crystal  space group  functional  result  expt.
TiO₂  Pmmn  HSE06+D3  calculated E_g^dir 4.77 eV; density 4.14 g cm⁻³; signed distance to the hull of all other phases (positive above) 73 meV atom⁻¹  TiO2 (anatase, I41/amd): smallest direct gap 3.98 eV (experiment quoted from earlier work); TiO2 (rutile, P42/mnm): density 4.25 g/cm³
Al₃TlP₂S₂  I4̄m2  hybrid DFT (HSE06)  calculated E_g^dir 2.57 eV  -
Ca₃NF₃  Pm3̄m  hybrid DFT (HSE06)  calculated E_g^dir 3.40 eV  -
γ-MgH2  Pbcn  hybrid DFT (HSE06)  calculated E_g^dir 4.88 eV  -